Computed values

Crystal, Space group, Functional, Atomic volume [Å³ per atom], measured
IBr3, No. 2, SCAN+rVV10, 34.2, -
orthorhombic InS, -, LDA, 22.4, volume 23.29 Å³/atom (diffraction)